| Formula | Space group | Theory | Remark | ΔE$_f$ [eV per atom] | experiment |
|---|---|---|---|---|---|
| cubic BAs | F$\bar{4}$3m, No. 216 | HSE06+D3 | - | -0.14 | - |
| Re2C | P63/mmc | PBE0 | - | -0.14 | - |
| antifluorite Be2B | Fm-3m | LDA | - | 0.05 | formation enthalpy -16.7 kcal/mol (298 K) |
| In$_2$Li$_2$SiSe$_6$ | Cc, No. 9 | LAK | - | -0.91 | - |
| InCsTe$_2$ | C2/c, No. 15 | PBE | - | -0.75 | - |
| ThO2 | Fm-3m | HSE06, corrected for spin-orbit coupling | - | -4.03 | formation enthalpy -1227 kJ/mol (thorianite, cubic, 298 K) |
| Pt$_3$Ta | P2$_1$/m, No. 11 | revPBE | - | -0.71 | - |
| TlTiO$_5$P | Pna2$_1$, No. 33 | r²SCANh | - | -2.60 | - |
| Ba2ZnWO6 | Fm-3m | r²SCAN+rVV10 | - | -2.77 | - |
| nichromite (Cr$_2$NiO$_4$) | - | rVV10 | - | -1.78 | formation enthalpy -1375.7 kJ/mol (cubic, 298 K) |
| C15 ScAl2 | Fd-3m | PBEsol | - | -0.49 | formation enthalpy -141.6 kJ/mol (reaction calorimetry) |
| Fe2VSn | Fm-3m | BEEF-vdW | - | 0.00 | - |
| WOF$_4$ | P$\bar{1}$, No. 2 | HSEsol | it relaxed far from the starting structure | -2.63 | WOF4 (monoclinic, C2/m): formation enthalpy -1394.5 kJ/mol, or -2.4088 eV/atom (298 K) |
| NiAs-type SnAu | - | revPBE+D3 | - | -0.12 | formation enthalpy -30.5 kJ/mol (hexagonal, 298 K) |
| Rh$_2$Si | Pnma, No. 62 | revTPSS | - | -0.80 | - |
| Sn$_3$Lu$_5$ | P6$_3$/mcm, No. 193 | LAK | - | -0.60 | - |
| NH$_4$Cl | P$\bar{4}$3m, No. 215 | MS2 | - | -0.62 | NH4Cl (II, Pm-3m): formation enthalpy -75.18 kcal/mol (298 K) |
| NbSbO4 | Pna21 | PBEsol | - | -2.17 | - |
| cubic Laves phase Ru$_2$La | - | BEEF-vdW | - | -0.14 | - |
| EuLi$_2$GeS$_4$ | I$\bar{4}$2m, No. 121 | LAK | - | -1.41 | - |
| VYO$_4$ | I4$_1$/amd, No. 141 | B3LYP | - | -3.36 | - |
| MoF$_5$ | C2/m, No. 12 | PBEsol | it relaxed far from the starting structure | -2.48 | formation enthalpy -1387 kJ/mol (alkaline hydrolysis calorimetry) |
| K3Ta2AsSe11 | Cc | HSE06, corrected for spin-orbit coupling | - | -0.82 | - |
| rock-salt CeN | - | r2SCAN | - | -1.70 | formation enthalpy -340.2 kJ/mol |
| olivine NiLiPO$_4$ | - | HSEsol | - | -2.27 | - |
| Ni2In-type GaPtMn | - | r2SCAN | - | -0.66 | - |
| Y$_5$Si$_3$ | P6$_3$/mcm, No. 193 | PBEsol | - | -0.77 | - |
| crocoite (CrPbO$_4$) | - | HSEsol | - | -1.48 | formation enthalpy -930.9 kJ/mol (298.15 K) |
| ZnNa$_2$Ge$_2$S$_6$ | Cc, No. 9 | r2SCAN | - | -0.85 | - |
| alabandite (MnS) | - | vdW-DF2 | - | -0.68 | formation enthalpy -51.2 kcal/mol, or -1.11 eV/atom (α, 298 K) |
| hexagonal YAlO3 | P63/mmc | rVV10 | - | -3.45 | YAlO3 (perovskite, Pnma): formation enthalpy -1813.4 kJ/mol (298 K) |
| In4Te3 | Pnnm | PBE | - | -0.28 | formation enthalpy -235.5 kJ/mol (powder, 298.15 K, bomb calorimetry of the reaction with Te to InTe) |